Q: What does PBE+D3 give for t-Te?
A: The arithmetic mean of the Voigt and Reuss shear moduli is 20.46 GPa, the E<sub>VRH</sub> is 49.97 GPa, the C<sub>11</sub> is 45.09 GPa, the C<sub>12</sub> is 10.55 GPa, the C<sub>13</sub> is 25.59 GPa and the C<sub>33</sub> is 75.17 GPa.
Measurements on Te (P3121) find a shear modulus of 16.7 GPa (A8), a Young's modulus of 41 GPa, a C11 of 32.57 GPa (single crystal), a C12 of 9 GPa (single crystal, 293 K, ultrasonic), a C13 of 25.7 GPa (single crystal) and a C33 of 72.2 GPa (trigonal, single crystal).

Q: What does PBE+D3(BJ) give for AgAlS<sub>2</sub> (silver aluminum sulfide) (P3m1)?
A: The CBM effective mass is 0.20 m0.

Task: estimate the GGA-PBEsol result for AuCuIn<sub>2</sub> intermetallic (P-3m1).
Answer: volume per atom 20 Å^3/atom

Task: estimate the r²SCAN result for Mg<sub>4</sub>PbP<sub>2</sub>Sb<sub>2</sub> (P4/mmm).
Answer: density of states within about 0.2 eV of the Fermi energy 0.582 states/eV per atom

Q: What does WC give for ordered W<sub>0.5</sub>Mo<sub>0.5</sub>N (P-3m1) (+1% biaxial strain in the (0001) plane)?
A: The density of states within about 0.2 eV of the Fermi energy is 0.432 states/eV per atom and the average Fermi velocity is 7.367 10⁵ m/s.

Task: estimate the LDA result for rock-salt ZnO (Fm-3m) (-1% biaxial strain in the (111) plane).
Answer: strain energy 2.108 meV/atom and direction-averaged in-plane stress σ<sub>ip</sub> (positive for tension) -3.447 GPa

Task: estimate the r²SCAN result for CaNbO<sub>3</sub> (calcium niobium oxide) (Pm-3m) (at 20 GPa).
Answer: volume per atom 12 Å^3/atom

Task: estimate the LDA result for ordered SnS<sub>1.25</sub>Te<sub>0.25</sub>Se<sub>0.5</sub> (Cm).
Answer: calculated E<sub>gap</sub> 0.0 eV